Within PET-OMat-S (machine-learned potential), Hf3FeIr2 (P4/mmm) is found to have a lowest optical phonon frequency at Γ (imaginary shown as negative) of 60.39 cm-1.

Within PET-OMat-S (machine-learned potential), Mn2FeSn3 (Cmmm) (remark: without LO-TO splitting) is found to have an ω_max(Γ) of 251 cm-1.

LaIrSiP (P4/nmm) was studied in DFT-LDA, where its average DOS within approximately ±0.2 eV of the Fermi level equals 0.357 states/eV per atom.

Within r²SCAN, Zr5Zn2Al (I4/mmm) is found to have a crystallographic density Dx of 6.471 g/cm^3, an average nearest-neighbor distance ⟨dNN⟩ of 2.958 Å, a cell parameter a of 4.391 Å, a lattice parameter c of 16.34 Å and a mean Zr-site bond distance (CN = 12) of 3.046 Å.

Ba2PbWO6 (C2/m) (with the lattice vectors of Ba2CaWO6) was studied in DD-RSH-CAM, where its calculated lowest direct band-gap energy E_dir equals 2.652 eV.

Within DFT-LDA, ZnTiN2 (I-42d) is found to have a ΔEf of -1.12 eV atom⁻¹.

Within GGA-PBEsol, CrVZrN3 (P3m1) (ε_biax = +1.5% in the (0001) plane) is found to have a net magnetization of 0.38 μB/atom.

Ti4RuAlC2 (P-6m2) was studied in r²SCAN, where its ΔEf equals -0.74 eV atom⁻¹.

W2VSnS8 (Imm2) was studied in r²SCAN (remark: doubtful: it includes the strain energy of another functional's geometry), where its ΔEf equals -0.65 eV atom⁻¹.

Within OFR2, LaPtGe2Si (I4mm) is found to have a ΔEf of -0.81 eV atom⁻¹.

Within GGA-PBEsol, MgTi3Ir4 (R-3m) is found to have a lowest optical phonon frequency at Γ (imaginary shown as negative) of 69.46 cm-1.

Within GGA-PBEsol, Li5SbO5 (C2/m) is found to have a mean atomic volume of 9.7 Å3/atom. In experiments on Li5SbO5 (C2/m), the volume is 9.64 Å³/atom (diffraction).